First-principles data

At the r²SCAN level, KNa₂VO₄ (I-42m) shows a calculated direct gap Eg,dir of 4.272 eV.
According to evGW0@r2SCAN, MgHg₃S₄ (R3m) has a calculated direct gap Eg,dir of 0.787 eV.
According to rev-vdW-DF2, Cu₂ZnO₄ (I4₁/a) has a calculated direct gap Eg,dir of 0.702 eV.
At the rVV10 level, C₃₈H₄₀Cl₆N₆O₂S₂ (P-1) (at 2 GPa) shows a calculated direct gap Eg,dir of 0.604 eV.
At the HSE level, In4Al2P5As (P3m1) (+1.6% biaxial strain in the (0001) plane) shows a calculated direct gap Eg,dir of 1.530 eV, a harmonic average of the effective mass of holes over crystal directions of 0.268 m0, a ΔE vs. the undeformed cell of 5.897 meV/atom and an average in-plane stress (σxx + σyy)/2 (tensile > 0) of 2.397 GPa.
According to r2SCAN+D3(BJ), C₄H₁₂F₄O₂S₂Sn₂ (P-1) has a calculated direct gap Eg,dir of 4.640 eV.
At the DD-r2SCANH level, B1 thallium chloride (+1% biaxial strain in the (110) plane) shows a calculated direct gap Eg,dir of 3.674 eV. As measured, unstrained TlCl (Pm-3m) has a smallest direct gap of 3.42 eV.
According to HSE, Lu2Cu2SrPbSe6 (Amm2) has a calculated direct gap Eg,dir of 2.324 eV.
According to GGA-PBEsol, SrInAlF₆ (P312) (on the lattice of CaInAlF6) has a calculated direct gap Eg,dir of 4.034 eV.
At the HSE level, Mg₃HgS₂Se₂ (R3m) shows a calculated direct gap Eg,dir of 2.150 eV.
At the mBJ level, MgSnZn₂O₄ (P2/m) shows a calculated direct gap Eg,dir of 1.572 eV.
According to MS2, YLuN₂ (P-3m1) (+2.4% biaxial strain in the (0001) plane) has a calculated direct gap Eg,dir of 0.798 eV.
At the r2SCAN+D4 level, C₂H₈AtN (C2/m) shows a calculated direct gap Eg,dir of 4.304 eV.
According to GW (G₀W₀@HSE06), Cu2HgSnS4 (I-42m) (at 8 GPa) has a calculated direct gap Eg,dir of 0.604 eV and a median optical transition energy E_med of 4.729 eV. As measured, Cu2HgSnS4 (I-42m) at ambient pressure has a band gap of 0.9 eV (powder, diffuse reflectance).
According to SCAN, Al₅PSb₄ (I-4) (at 3 GPa) has a calculated direct gap Eg,dir of 1.702 eV.
At the DD-r2SCANH level, rubidium hexafluorotantalate (R-3m) shows a calculated direct gap Eg,dir of 12.50 eV and a median optical transition energy E_med of 19.14 eV.